Calculated properties

crystal	symmetry	system	theory	calculated band gap [eV]	lab value
PZT 50/50	I4/m	-	revPBE	2.16	-
LiAuCuAl	F4̄3m	-	vdW-DF-C09	0.00	-
Mg₅S₂Se₂Te	I4̄m2	-	optB88-vdW	1.97	-
rutile TiO2	P42/mnm	-2% biaxial strain in the (001) plane	r2SCAN meta-GGA	2.23	unstrained TiO2 (rutile, P42/mnm): band gap 3.03 eV (bulk)
VNb2TaO8	P2/m	-1.5% biaxial strain in the (100) plane, other dimensions held	DFT (PBEsol)	0.00	-
t-zirconia	-	-	LDA+U	3.96	band gap 5.8 eV (tetragonal)
α-PbO2-type SnO2	Pbcn	-	r2SCAN meta-GGA	1.99	SnO2 (Pbcn): band gap 3.74 eV (film, optical transmission)
B2 ruthenium aluminide	-	-	DFT-LDA	0.00	band gap 0 eV (metallic, no gap)
ordered Ga₀.₅Al₀.₅N	P3m1	+1% uniaxial strain along [1-100]	DFT (PBE)	2.83	-
Al3B5As8	Pm	at 4 GPa	DFT-LDA	0.00	-
Ni3Au3Sn2	R-3m	+1.5% biaxial strain in the (11-20) plane	DFT (PBE)	0.00	-
Sr₂HfSnO₆	I4/m	-	PBEsol0	6.19	-